DFT results

At the r2SCAN level, substitutional Ge on the Si site (next to 6 Co, 1 Ir and 6 Si) in rhombohedral IrCo$_3$Si$_4$ [R3] (dopant: Ge, 12.5%) shows a lattice parameter a of 6.359 Å, a unit-cell edge length c of 7.857 Å, an average bond length at the dopant site (13 nearest neighbors) of 2.621 Å and a ΔV$_{atom}$/V$_{atom}$ of 1.436 %.
According to PBE+D3(BJ), a neutral Mo vacancy (next to 3 S, 2 Se and 1 Te) in Mo4S3Se4Te [Pm] (24-atom cell, from the pure elements) has a formation energy E$_f$ of 4.71 eV.
According to MS2, tetragonal ordered AlP$_{0.2}$As$_{0.8}$ [I$\bar{4}$m2] has a hole conductivity effective mass (directional harmonic mean) of 0.305 m0.
At the LDA level, a neutral Te-site vacancy (site 2 of 4) in monoclinic ordered Sn$_{0.2}$Ge$_{0.8}$Se$_{0.2}$Te$_{0.8}$ [Cm] (30-atom simulation cell) shows a calculated HOMO-LUMO energy gap ΔE$_{HL}$ of 0.000 eV.
According to r²SCAN+rVV10, a tetragonal TiCoNiSi$_6$(100) slab [I4mm] (slab thickness = 5.5 Å) has a vacuum work function of 4.75 eV.
According to PBEsol, substitutional F on the O site in rhombohedral CoNiO$_2$ [R$\bar{3}$m] (dopant: F, 12.5%) (remark: not the ground state; doubtful) has a density of states N(E) averaged over approximately E$_F$ ± 0.4 eV of 0.999 states/eV per atom, a spin polarisation in the vicinity of the Fermi level of -55.82 %, a net spin magnetic moment per cell of 17.66 Bohr magnetons and a maximum local spin moment of 2.456 Bohr magnetons.
At the HSE06@PBE level, a two-dimensional (2D) nanosheet of orthorhombic ordered GeSe$_{0.5}$S$_{0.5}$ [Pmc2$_1$] (1-layer-thick film) shows a calculated min. direct gap of 1.941 eV. Measurements on bulk GeSe0.5S0.5 (alloy, Pnma) find a smallest direct gap of 1.38 eV (polarised absorption and photoreflectance).
According to r2SCAN, substitutional Si on the Al site in tetragonal KAlTe$_2$ [I4/mcm] (-2% (001) epitaxial strain, dopant fraction 1/8) (remark: doubtful: it includes the strain energy of another functional's geometry) has a substitution energy of 2.31 eV.
According to PBE0+D4, Cl substituting for S in defect chalcopyrite ZnGa2S4 [I-4] (1 in 20) has a calculated largest gap near E$_F$ of 2.154 eV, a calculated HOMO-LUMO energy gap ΔE$_{HL}$ of 1.603 eV, a net spin magnetic moment per cell of 1 Bohr magnetons and a maximum local spin moment of 0.218 Bohr magnetons.
According to PBE+D3(BJ), a defect stannite zinc indium selenide(101) slab (slab thickness = 15.7 Å) has a calculated energy gap of 0.89 eV. When ZnIn2Se4 (I-42m) is measured, the band gap is 1.82 eV (film, 293 K, optical absorption).
At the PBEsol level, a neutral H interstitial in theta-TaN [P-6m2] (36-atom cell) shows a density of states N(E) averaged over approximately E$_F$ ± 0.4 eV of 0.080 states/eV per atom.
According to PBE, Sn3Si2GeO12 [P2] has a CBM effective mass of 0.50 m0.
At the LDA (VWN) level, tetragonal RuNiAl$_2$ [P4/mmm] shows a density of states N(E) averaged over approximately E$_F$ ± 0.2 eV of 0.347 states/eV per atom and an average electron speed at the Fermi level of 5.389 10⁵ m/s.
According to PBE, the (100) surface of BaSrF4 [P4/nmm] (8.4 Å film) has an E$_{vac}$ − E$_{VBM}$ of 6.38 eV.
At the PBE level, WMoO6 [Pmn21] shows a hole conductivity effective mass (directional harmonic mean) of 1.772 m0.
At the PET-MAD-S 1.6 (machine-learned potential) level, a rhombohedral ordered In$_{0.5}$Ga$_{0.5}$P$_{0.25}$As$_{0.75}$(11$\bar{2}$0) slab [R3m] (slab thickness = 10.2 Å) shows a γ$_{surf}$ of 0.56 J/m^2.
At the GLLB-SC level, a trigonal SnSi$_5$(11$\bar{2}$0) slab [P3m1] (film thickness: 6.0 Å, termination: H) shows a calculated min. direct gap of 2.319 eV.
According to PBE+D3(BJ), a two-dimensional (2D) nanosheet of rhombohedral Sb$_2$STe$_2$ [R3m] (thickness of 2 layers) (remark: doubtful) has an E$_{vac}$ − E$_{CBM}$ of 3.91 eV.
At the PET-OMAD-S (machine-learned potential) level, a two-dimensional (2D) nanosheet of ordered SnPtSe$_{2.5}$S$_{1.5}$ shows a formation energy per atom of -0.39 eV per atom.
According to PBE, the (111) surface of cubic BaCl2 [Fm-3m] (4.3 Å film) has a γ$_{surf}$ of 0.18 J/m^2.
At the PBEsol level, orthorhombic TiSnP$_2$N$_6$ [Imm2] shows a hole conductivity effective mass (directional harmonic mean) of 0.876 m0 and a ΔE$_{mix}$ vs. Amm2 TiPN$_3$ and Amm2 SnPN$_3$ of 17.11 meV atom⁻¹.
According to PBEsol, a hexagonal lutetium oxide(0001) slab (slab thickness = 11.4 Å) has an E$_{vac}$ − E$_{VBM}$ of 6.46 eV.
According to r²SCAN+D3(BJ), a B3 aluminum arsenide(110) slab (slab thickness = 8.0 Å) has a calculated min. direct gap of 2.057 eV. Experiment gives bulk AlAs (zincblende, F-43m) a smallest direct gap of 3.02 eV (300 K).
At the HSE06 level, YScTa2O8 [P2] shows a calculated energy gap of 5.80 eV.